DFT results

| Crystal | Symmetry | System | Theory | Result | observed |
|---|---|---|---|---|---|
| monoclinic MgNb5O12 | C2 | - | r2SCAN meta-GGA | density ρ 3.983 g cm⁻³; mean nearest-neighbour (NN) spacing 1.911 Å; lattice constant a 10.89 Å; lattice parameter b 9.635 Å; c-axis lattice parameter 5.781 Å; conventional unit cell angle β 110.7 deg | - |
| monoclinic Sr3TeS6 | C2/m | - | HSE06 hybrid DFT | density ρ 3.628 g cm⁻³; mean nearest-neighbour (NN) spacing 2.607 Å; lattice constant a 12.15 Å; lattice parameter b 7.120 Å; c-axis lattice parameter 7.269 Å; conventional unit cell angle β 122.0 deg | - |
| monoclinic Se | C2/m | - | r2SCAN+D3(BJ) | density ρ 4.806 g cm⁻³; mean nearest-neighbour (NN) spacing 2.349 Å; lattice parameter b 5.113 Å; conventional unit cell angle β 90.31 deg; average first-shell bond length around the Se site 2.349 Å | Se (α, blue, hexagonal, P3121): density 4.79 g/cm³ (293 K) |
| SbOBr3 | C2/m | - | r2SCAN+D3(BJ) | density ρ 4.788 g cm⁻³; mean nearest-neighbour (NN) spacing 2.319 Å; lattice constant a 13.41 Å; lattice parameter b 3.828 Å; c-axis lattice parameter 11.66 Å; conventional unit cell angle β 118.9 deg | - |
| rhombohedral LuCuAl4Ge2 | R-3m | - | DFT (PBEsol) | density ρ 5.634 g cm⁻³; mean nearest-neighbour (NN) spacing 2.525 Å; lattice constant a 4.098 Å; c-axis lattice parameter 29.90 Å; mean bond length between the Lu site and its 6 nearest neighbours 2.864 Å | - |
| Dy2O2Se | P-3m1 | - | DFT (PBEsol) | density ρ 8.605 g cm⁻³; mean nearest-neighbour (NN) spacing 2.393 Å; lattice constant a 3.793 Å; c-axis lattice parameter 6.751 Å; mean bond length between the Dy site and its 4 nearest neighbours 2.258 Å | a = 3.832 Å (single crystal, 100 K, single-crystal X-ray diffraction) |
| Ag2WBr6 | R-3 | - | r2SCAN+rVV10 | density ρ 6.074 g cm⁻³; mean nearest-neighbour (NN) spacing 2.573 Å; lattice constant a 6.907 Å; c-axis lattice parameter 17.45 Å; mean bond length between the W site and its 6 nearest neighbours 2.521 Å | - |
| Fe2Co3Ni4 | C2/m | - | DFT (PBEsol) | density ρ 9.127 g cm⁻³; mean nearest-neighbour (NN) spacing 2.442 Å; lattice constant a 7.854 Å; lattice parameter b 3.476 Å; c-axis lattice parameter 7.394 Å; conventional unit cell angle β 109.4 deg | - |
| monoclinic PbSn4S5 | C2/m | - | r2SCAN meta-GGA | density ρ 5.607 g cm⁻³; mean nearest-neighbour (NN) spacing 2.882 Å; lattice constant a 13.70 Å; lattice parameter b 4.133 Å; c-axis lattice parameter 10.12 Å; conventional unit cell angle β 119.5 deg | PbSn4S5 (montesite): density 5.66 g/cm³ (natural, massive; species status uncertain) |
| rhombohedral HgGeO3 | R-3c | - | r2SCAN meta-GGA | density ρ 9.936 g cm⁻³; mean nearest-neighbour (NN) spacing 1.994 Å; lattice constant a 5.315 Å; c-axis lattice parameter 13.17 Å; mean bond length between the Hg site and its 3 nearest neighbours 2.243 Å | - |
| tetragonal Ti2Ag3 | P4/nmm | - | r2SCAN meta-GGA | density ρ 8.225 g cm⁻³; mean nearest-neighbour (NN) spacing 2.798 Å; lattice constant a 3.338 Å; c-axis lattice parameter 15.19 Å; shortest interatomic distance involving Ag 2.790 Å | - |
| tetragonal Ba3Hf2O7 | I4/mmm | - | r2SCAN meta-GGA | density ρ 7.761 g cm⁻³; mean nearest-neighbour (NN) spacing 2.248 Å; lattice constant a 4.160 Å; c-axis lattice parameter 21.78 Å; mean bond length between the Hf site and its 6 nearest neighbours 2.083 Å | - |
| tetragonal Sc5In3 | I4/mmm | - | DFT (PBEsol) | density ρ 5.374 g cm⁻³; mean nearest-neighbour (NN) spacing 3.084 Å; lattice constant a 4.452 Å; c-axis lattice parameter 17.75 Å; shortest interatomic distance involving In 3.063 Å | - |
| rhombohedral Hg3S2Se | R3m | - | r2SCAN meta-GGA | density ρ 7.580 g cm⁻³; mean nearest-neighbour (NN) spacing 2.585 Å; lattice constant a 4.250 Å; c-axis lattice parameter 31.29 Å; mean bond length between the Hg site and its 4 nearest neighbours 2.605 Å | - |
| tetragonal CuSn3O4 | P4mm | - | rev-vdW-DF2 | density ρ 5.991 g cm⁻³; mean nearest-neighbour (NN) spacing 2.136 Å; lattice constant a 3.844 Å; c-axis lattice parameter 9.073 Å; mean bond length between the Cu site and its 4 nearest neighbours 1.954 Å | - |
| triclinic CaLaMg4Cu4 | P-1 | - | DFT (PBEsol) | density ρ 4.200 g cm⁻³; mean nearest-neighbour (NN) spacing 2.657 Å; lattice constant a 5.509 Å; lattice parameter b 6.594 Å; c-axis lattice parameter 6.600 Å; mean bond length between the La site and its 6 nearest neighbours 3.015 Å | - |
| monoclinic CsAgCdS2 | P2/c | - | r2SCAN meta-GGA | density ρ 4.827 g cm⁻³; mean nearest-neighbour (NN) spacing 2.658 Å; lattice constant a 7.846 Å; lattice parameter b 6.232 Å; c-axis lattice parameter 6.437 Å; conventional unit cell angle β 114.2 deg | - |
| rock-salt CdO | - | biaxially strained by +0.8% in the (001) plane | r2SCAN meta-GGA | density ρ 8.023 g cm⁻³; mean nearest-neighbour (NN) spacing 2.344 Å; shortest O–X distance (X in the first shell) 2.344 Å; longest O bond length in the first coordination shell 2.381 Å; ε⊥ (normal to the (001) plane) -0.775 % | unstrained CdO (cubic, Fm-3m): density 8150 kg/m³ (298 K) |
| ZrMo7 | P4/mmm | - | r2SCAN meta-GGA | density ρ 9.728 g cm⁻³; mean nearest-neighbour (NN) spacing 2.752 Å; lattice constant a 4.508 Å; c-axis lattice parameter 6.408 Å; mean bond length between the Zr site and its 8 nearest neighbours 2.792 Å | - |
| monoclinic Ti8Co4SnSb3 | Cm | - | DFT (PBEsol) | density ρ 6.914 g cm⁻³; mean nearest-neighbour (NN) spacing 2.442 Å; lattice constant a 10.78 Å; lattice parameter b 7.208 Å; c-axis lattice parameter 7.526 Å; conventional unit cell angle β 115.1 deg | - |
| Zr2CoPd3Ge3 | Amm2 | - | DFT (PBEsol) | density ρ 9.130 g cm⁻³; mean nearest-neighbour (NN) spacing 2.564 Å; lattice constant a 3.969 Å; lattice parameter b 10.58 Å; c-axis lattice parameter 6.745 Å; mean bond length between the Zr site and its 11 nearest neighbours 2.926 Å | - |
| tetragonal K2NaLaF6 | P4/mcc | - | HSE06 hybrid DFT | density ρ 3.190 g cm⁻³; mean nearest-neighbour (NN) spacing 2.403 Å; lattice constant a 6.249 Å; c-axis lattice parameter 9.441 Å | - |
| orthorhombic TaW2BC | Pmc2_1 | - | DFT (PBEsol) | density ρ 16.41 g cm⁻³; mean nearest-neighbour (NN) spacing 2.326 Å; lattice constant a 3.021 Å; lattice parameter b 6.152 Å; c-axis lattice parameter 6.223 Å; mean bond length between the W site and its 6 nearest neighbours 2.362 Å | - |
| cubic Fr2NiF6 | Fm-3m | biaxially strained by +1.5% in the (001) plane | HSE06 hybrid DFT | density ρ 5.207 g cm⁻³; mean nearest-neighbour (NN) spacing 2.117 Å; shortest F–X distance (X in the first shell) 1.778 Å; longest F bond length in the first coordination shell 1.780 Å | - |